{"compound": "TlBiO4", "space_group": "P21/c", "method": "DFT-r2SCAN", "bulk modulus [GPa]": 121}
{"compound": "Pb5Se4Cl2", "space_group": "C2/m", "method": "r2SCAN+rVV10", "bulk modulus [GPa]": 27}
{"compound": "Sr11Ru10O33", "space_group": "P-1", "method": "DFT-r2SCAN", "bulk modulus [GPa]": 161}
{"compound": "VO(OH)", "space_group": "Pc", "method": "r2SCAN+U", "bulk modulus [GPa]": 153}
{"compound": "MgOs2O6", "space_group": "Pbcn", "method": "DFT-r2SCAN", "bulk modulus [GPa]": 169}
{"compound": "Rb4CuPdS4", "space_group": "C2/m", "method": "r2SCAN+rVV10", "bulk modulus [GPa]": 37}
{"compound": "TaMo2N3", "space_group": "P-6m2", "method": "DFT-r2SCAN", "bulk modulus [GPa]": 362}
{"compound": "ScRu2Ge2", "space_group": "I4/mmm", "method": "DFT-r2SCAN", "bulk modulus [GPa]": 156}
{"compound": "CaCd2Cl6", "space_group": "P-31m", "method": "DFT-r2SCAN", "bulk modulus [GPa]": 40}
{"compound": "ZnBeWMoN4", "space_group": "P3m1", "method": "DFT-r2SCAN", "bulk modulus [GPa]": 281}
{"compound": "In3Te4Br", "space_group": "C2", "method": "r2SCAN+rVV10", "bulk modulus [GPa]": 19}
{"compound": "La2O2Se", "space_group": "P-3m1", "method": "r2SCAN+rVV10", "bulk modulus [GPa]": 101}
{"compound": "KCrSe2", "space_group": "R-3m", "method": "r2SCAN+rVV10", "bulk modulus [GPa]": 52}
{"compound": "Ag2Sn2Te3", "space_group": "P21/c", "method": "r2SCAN+rVV10", "bulk modulus [GPa]": 35}
{"compound": "SrMn2ScAsO3", "space_group": "I4mm", "method": "DFT-r2SCAN", "bulk modulus [GPa]": 96}
{"compound": "Pa2Sn4O9", "space_group": "I4/m", "method": "DFT-r2SCAN", "bulk modulus [GPa]": 47}
{"compound": "AgInS2", "space_group": "P3m1", "method": "DFT-r2SCAN", "bulk modulus [GPa]": 71, "experiment": "AgInS2 (chalcopyrite, I-42d): bulk modulus 54.1 GPa"}
{"compound": "BiFeO3", "space_group": "P213", "method": "r2SCAN+U", "bulk modulus [GPa]": 100, "experiment": "BiFeO3 (R3c): bulk modulus 100 GPa (powder, synchrotron XRD in a diamond anvil cell at room temperature)"}
{"compound": "W2MoN6", "space_group": "I41/amd", "method": "DFT-r2SCAN", "bulk modulus [GPa]": 111}
{"compound": "KTl8SbTe6", "space_group": "I4/m", "method": "r2SCAN+rVV10", "bulk modulus [GPa]": 23}
{"compound": "NaMgScWO6", "space_group": "R3", "method": "DFT-r2SCAN", "bulk modulus [GPa]": 151}
{"compound": "Ba13Nb6Mo10O48", "space_group": "C2", "method": "DFT-PBEsol", "bulk modulus [GPa]": 197}
{"compound": "Fe3(PO4)(OH)6·3H2O", "space_group": "R3m", "method": "r2SCAN+U+rVV10", "bulk modulus [GPa]": 64}
{"compound": "YPaIr", "space_group": "Pnma", "method": "DFT-r2SCAN", "bulk modulus [GPa]": 101}